DFT results

According to r²SCAN, galena (PbS) in Fm-3m has a calculated minimum direct band gap of 0.71 eV. When it is measured, the smallest direct gap is 0.41 eV (rocksalt, 300 K).
At the r²SCAN level, a (100)-oriented LaNiGe3 surface in No. 107 (no spin) shows a workfunction of 3.84 eV.
At the G0W0@r²SCAN (with r²SCAN's spin-orbit coupling added) level, CsNbSBr4 in No. 5 shows a calculated minimum direct band gap (G0W0+SOC) of 3.53 eV and a calculated energy difference between the lowest direct and fundamental quasiparticle gaps (G₀W₀ including spin–orbit coupling) of 0.15 eV.
At the AFQMC on cohesion (with the RPA's size correction) level, calcite-type AlBO3 shows a cohesive energy from auxiliary-field quantum Monte Carlo of 6.60 eV atom⁻¹ and a correlation fraction of the cohesive energy (E_coh^corr/E_coh) of 28 %.
According to AFQMC on cohesion (with the RPA's size correction), SrMg2N2 in No. 164 has a cohesive energy from auxiliary-field quantum Monte Carlo of 3.77 eV atom⁻¹ and a correlation fraction of the cohesive energy (E_coh^corr/E_coh) of 48 %.
At the HSE06 level, Ba2CuO2Br in R-3m shows a calculated band gap Eg of 3.82 eV.
According to r²SCAN, GaSnO3 in No. 162 has a magnetic moment per atom of 0.00 μ_B/atom.
According to r²SCAN, CaGe3 in I4/mmm has a mass per unit volume of 5.15 g/cc, a decomposition energy (negative if stable) of 164 meV/atom, an energy of cohesion of 3.69 eV atom⁻¹ and a D(EF) of 0.37 per eV per atom.
At the the RPA on a second structure type (on r²SCAN's orbitals) level, LiZnP in F-43m shows a relative energy ΔE of the ZrBeSi structure type (RPA) of 132 meV/atom and a magnitude of the RPA energy difference from the ZrBeSi-type phase of 132 meV/atom.
According to r²SCAN, RhCd4 in No. 229 has a V/N of 23.8 Å³/atom.
According to PBEsol+DMFT at 600 K with a fixed double counting, CoZnGa in P4/nmm (double counting: fixed, bands: pbesol, kelvin: 600) has a magnetic-ion PDOS normalized to the total DOS at the poorer DMFT gap edge (0 when the gap is absent or determined by a wide band) of 0.00 %.
According to diffusion Monte Carlo on cohesion (with LDA's fixed nodes), CaB2C2 in No. 140 has a diffusion Monte Carlo cohesive energy of 6.24 eV atom⁻¹.
At the r²SCAN level, the (11-20) surface of Ag6MgF12 in R-3 shows a workfunction of 6.69 eV.
According to r²SCAN+DMFT at 600 K, paramagnetic, Ag3F8 in No. 14 has a maximum instantaneous local moment along a single axis (DMFT) of 0.95 Bohr magnetons, a largest long-lived local moment of the paramagnet along a single axis from dynamical mean-field theory of 0.87 Bohr magnetons and a calculated energy gap of the paramagnetic state from dynamical mean-field theory of 1.9 eV.
At the r²SCAN level, a (11-21)-oriented Fe2Co3Ga surface in No. 164 shows a surface energy σ of 2.59 J/m².
According to r²SCAN, a (130)-oriented Ti8AlC4 surface in No. 87 has a surface energy σ of 2.28 J/m².
According to r²SCAN, spinel ZnFe2O4 has a bulk elastic modulus of 183 GPa. When it is measured, the bulk modulus is 174.8 GPa (franklinite, adiabatic, ultrasonic).
At the r²SCAN level, ordered YSe0.5S0.5 in No. 160 shows a V/N of 22.7 Å³/atom.
At the r²SCAN level, Fe2CuSn2 in No. 51 shows a V/N of 16.4 Å³/atom.
At the r²SCAN level, the (101) surface of Ag2Ga2Se3S in C2 shows a surface energy σ of 0.40 J/m².
According to HSE06, tetragonal rutile SnO2 has a calculated minimum direct band gap of 2.82 eV and a calculated band-gap energy (incl. SOC) of 2.83 eV. In experiments on it, the band gap is 3.8 eV (rutile, powder, UV-vis-NIR diffuse reflectance) and the band gap is 3.6 eV (n-type).
At the r²SCAN level, Li2CaI4 in No. 12 shows an E_form of -1.57 eV atom⁻¹.
At the r²SCAN level, a (110)-oriented V6NiGa surface in No. 200 shows a surface energy σ of 2.65 J/m².
According to r²SCAN, cubic ZrO2 has an E_form of -3.69 eV atom⁻¹. In the lab, ZrO2 (phase not stated) shows a formation enthalpy of -258.2 kcal/mol (298 K).